Simulation summary

Crystal & Symmetry & Case & Method & Remark & Result & lab value \\
\hline
Li2Cu(CN)3 & Cm & - & r2SCAN & - & formation energy -0.1 eV/atom & - \\
V2Se2S & C2/m & - & r2SCAN & - & density 5.17 g/cm³; energy above competing phases 56 meV/atom; cohesive energy 4.51 eV/atom; states at Fermi level 0.56 per eV per atom & - \\
MgVICl3 & P2/m & - & r²SCAN+U & - & density 3.29 g/cm³; energy above competing phases 71 meV/atom & - \\
low-temperature phase MnBi & - & - & r²SCAN+rVV10 & - & density 9.22 g/cm³; energy above competing phases -50 meV/atom; cohesive energy 3.05 eV/atom; states at Fermi level 0.39 per eV per atom & density = 9040 kg/m³ (NiAs type) \\
LiOsB & Fddd & - & r2SCAN & - & density 9.41 g/cm³; cohesive energy 5.48 eV/atom; states at Fermi level 0.34 per eV per atom & - \\
MoCoSi & Cmcm & - & PBE & - & magnetic moment 0.0 μB/atom & - \\
Cs2SiF6 & Fm-3m & - & r2SCAN & - & formation energy -3.4 eV/atom & formation enthalpy = -2801 kJ/mol (298 K) \\
trigonal Cs3Bi2Cl9 & - & - & r2SCAN & - & density 3.88 g/cm³; energy above competing phases -10 meV/atom; cohesive energy 3.03 eV/atom & Cs3Bi2Cl9 (Pnma): density = 3.848 g/cm³ (298 K) \\
Li10Be2O7 & P-1 & - & PBE & - & formation energy -2.0 eV/atom & - \\
KNiVF5 & C2/m & - & r²SCAN+rVV10 & - & formation energy -2.8 eV/atom & - \\
SmBi2 & Cmcm & - & r2SCAN & - & volume 30 Å³/atom & - \\
Na2TiTeO6 & R-3 & - & r2SCAN & - & formation energy -2.1 eV/atom & - \\
B2 TiBe & - & - & r²SCAN+rVV10 & - & volume 12 Å³/atom & - \\
LiSmSe2 & I4_1/amd & - & HSE06 & 4f levels left out & calculated least direct gap 2.28 eV & - \\
Na2CaSc2S5 & R3m & - & r²SCAN+rVV10 & - & mass that the first step gives off as S 19.1 % & - \\
As4S4·2H2O & P1 & - & r²SCAN+D4 & - & formation energy -0.5 eV/atom & - \\
CeRhPt2 & P4/mmm & - & r2SCAN & - & bulk modulus 189 GPa & - \\
ZrI3 & Pmmn & - & r²SCAN+D4 & - & magnetic moment 0.0 μB/atom & - \\
CuF3 & P6_322 & - & PBE & - & largest atomic moment 0.86 μB; magnetisation 0.00 T; lead of parallel spins over the best other order -130 meV per magnetic atom & - \\
MoN2 & P6_3/mmc & - & PBE & - & bulk modulus 327 GPa & MoN2 (3-layer polytype, R3m): bulk modulus = 77 GPa (powder, 300 K, synchrotron XRD in diamond-anvil cell) \\
PdBrCl & P2_1/c & start: HSE06 & G0W0@HSE06 (with r²SCAN's spin-orbit coupling added) & - & least direct gap by G0W0 from HSE06 with spin-orbit coupling 2.71 eV; excess of the least direct gap over the band gap by G0W0 from HSE06 with spin-orbit coupling 0.08 eV & - \\
NaYO2 & R-3m & - & PBE & - & magnetic moment 0.0 μB/atom & - \\
Mn3(AsO4)2 & R-3m & - & r²SCAN+U & - & largest atomic moment 4.24 μB; magnetisation 0.00 T; lead of parallel spins over the best other order -25 meV per magnetic atom & - \\
Ca2ThO4 & Pbam & - & r²SCAN+rVV10 & - & formation energy -3.6 eV/atom & - \\